DFT results

Compound & Space group & Case & Theory & Remark & Result & measured \\
\hline
Sr4ZnAu & P4/mmm & - & r2SCAN meta-GGA & - & atomic volume 38 Å^3/atom & - \\
Ce$_{2}$O$_{2}$S & P$\bar{3}$m1 & - & r2SCAN meta-GGA & - & mean density of states in a window of roughly ±0.2 eV centred on E$_{F}$ 0.935 states/eV per atom; spin polarisation in the vicinity of the Fermi level 99.78 %; highest spin magnetic moment among all atomic sites 0.910 Bohr magnetons & - \\
A15 Nb$_{3}$Rh & - & - & DFT-LDA & - & atomic volume 16 Å^3/atom & volume 16.73 Å³/atom (diffraction) \\
Sc$_{2}$HfPd & P4/mmm & - & vdW-DF3-opt2 & - & mean density of states in a window of roughly ±0.2 eV centred on E$_{F}$ 1.108 states/eV per atom; Fermi-surface average of v$_{F}$ 3.131 10⁵ m/s & - \\
Al$_{3}$ScO$_{6}$ & R$\bar{3}$ & - & r2SCAN meta-GGA & - & atomic volume 10 Å^3/atom & - \\
silver thioaluminate (AgAlS$_{2}$) & P3m1 & ε$_{biax}$ = -1.6% in the (11$\bar{2}$0) plane & HSE06 hybrid DFT & - & a-axis length 3.487 Å; cell parameter along the c axis 6.744 Å; ρ 4.587 g/cm3; average nearest-neighbor distance ⟨d$_{NN}$⟩ 2.378 Å; smallest first-neighbour distance of aluminum 2.349 Å; maximum first-shell Al–neighbour separation r$_{max}$ 2.472 Å & unstrained AgAlS2 (chalcopyrite, I-42d): density 3.94 g/cm³; unstrained AgAlS2 (P3m1): a = 3.5, c = 6.84 Å (diffraction) \\
TaWS2Se2 & P3m1 & +3% biaxial strain in the (0001) plane & HSE06+D3(BJ) & - & mean density of states in a window of roughly ±0.2 eV centred on E$_{F}$ 0.359 states/eV per atom; elastic strain energy 27.63 meV/atom; avg. in-plane stress (+ = tension) 7.683 GPa & - \\
Pt2Cu5Ni & I4/mmm & +1% biaxial strain in the (100) plane & HSEsol & - & atomic volume 12 Å^3/atom & - \\
CdMnP & P4/nmm & - & DFT (PBEsol) & - & atomic volume 15 Å^3/atom & - \\
LiCuInAlTeS$_{3}$ & P1 & - & r2SCAN meta-GGA & - & ΔH$_{f}$ -0.9 eV atom⁻¹ & - \\
TaPt2Ag & I4/mmm & on the lattice of HfPt2Ag & HSEsol & - & theoretical VBM–CBM gap 0.0 eV & - \\
MgBe2Zn2Se5 & R3m & - & TASK & - & hole effective mass (harmonic mean over directions) 0.478 m_e & - \\
Sc$_{5}$SbP$_{4}$ & Immm & - & MACE-MPA-0 (machine-learned potential) & - & atomic volume 20 Å^3/atom & - \\
In$_{4}$AsPBi$_{2}$ & I$\bar{4}$ & ε$_{biax}$ = -0.75% in the (001) plane & HSE06 hybrid DFT & - & atomic volume 32 Å^3/atom & - \\
CdMg$_{3}$S$_{2}$Te$_{2}$ & Pm & ε$_{biax}$ = +1.5% in the (001) plane & DFT (PBEsol) & doubtful & mean clamped-ion dielectric constant 5.607; n$_{avg}$ (long-wavelength limit, mean over directions) 2.368 & - \\
K$_{2}$Mg$_{3}$SnP$_{4}$ & C222 & - & r2SCAN meta-GGA & - & atomic volume 26 Å^3/atom & - \\
LaZnAl & Imm2 & ε$_{biax}$ = -1% in the (001) plane & SevenNet-0 (machine-learned potential) & - & frequency of the lowest Γ-point optical mode (negative values denote imaginary frequencies) 39.15 cm⁻¹ & - \\
zincblende cadmium(II) selenide & F$\bar{4}$3m & - & DFT (PBEsol) & - & atomic volume 28 Å^3/atom & CdSe (P63mc): volume 28.05 Å³/atom (diffraction) \\
Cr6ZnSi & P4/mmm & - & r2SCAN meta-GGA & doubtful & net magnetic moment μ 0.7 μB per atom & - \\
Sr$_{2}$AgCuO$_{4}$ & C2/m & - & HSE06 hybrid DFT & - & theoretical VBM–CBM gap 1.4 eV & - \\
Ba$_{2}$Bi$_{3}$ & Immm & ε$_{biax}$ = +2% in the (001) plane & MACE-MPA-0 (machine-learned potential) & - & elastic strain energy 7.551 meV/atom; avg. in-plane stress (+ = tension) 1.481 GPa & - \\
IrPt$_{2}$ & P$\bar{3}$m1 & - & r2SCAN meta-GGA & - & theoretical VBM–CBM gap 0.0 eV & - \\
Cu$_{3}$O & P$\bar{3}$1m & - & DFT (PBEsol) & - & mean density of states in a window of roughly ±0.2 eV centred on E$_{F}$ 0.237 states/eV per atom & - \\
GaAl$_{3}$N$_{4}$ & P$\bar{4}$3m & - & DFT (PBEsol) & - & theoretical VBM–CBM gap 3.3 eV & Al0.75Ga0.25N (alloy, wurtzite, P63mc): band gap 5.25 eV (film, 300 K, deep-UV photoluminescence) \\
Re$_{2}$MoS$_{4}$SeTe & Cm & - & HSE06+D3(BJ) & doubtful: it includes the strain energy of another functional's geometry & alloy formation enthalpy from the Cm parent compounds Mo$_{3}$S$_{4}$SeTe and Re$_{3}$S$_{4}$SeTe -40.42 meV/atom & - \\
Ag$_{2}$Ga$_{2}$SSe$_{3}$ & C2 & - & DFT (PBEsol) & - & atomic volume 23 Å^3/atom & - \\
TaSnSSe$_{3}$ & P3m1 & - & rev-vdW-DF2 & - & ΔH$_{f}$ -0.6 eV atom⁻¹ & - \\
Pb$_{2}$Zn$_{2}$STe$_{3}$ & Pm & - & DFT (PBEsol) & - & hole effective mass (harmonic mean over directions) 0.327 m_e; modulus of rigidity (Hill average) 18.19 GPa; aggregate Young's modulus Y (VRH) 47.44 GPa; Poisson's ratio (Voigt–Reuss–Hill average) 0.304; aggregate compressional wave velocity V$_{P}$ 3.069 km/s & - \\
Sn$_{3}$Pb$_{5}$ & P$\bar{4}$3m & - & revTPSS & - & mean density of states in a window of roughly ±0.4 eV centred on E$_{F}$ 0.228 states/eV per atom; ΔE$_{mix}$ vs. Fd$\bar{3}$m Sn and Fd$\bar{3}$m Pb 34.98 meV/atom & - \\
BaRu2AsP & I4mm & - & HSE06 hybrid DFT & - & theoretical VBM–CBM gap 0.0 eV & - \\
KC$_{2}$O$_{2}$ & C2/m & - & DFT-LDA & doubtful: it includes the strain energy of another functional's geometry & ΔH$_{f}$ -1.2 eV atom⁻¹ & - \\
InAl$_{3}$P$_{2}$As$_{2}$ & R3m & at 4 gigapascals & DFT (PBEsol) & - & atomic volume 22 Å^3/atom & - \\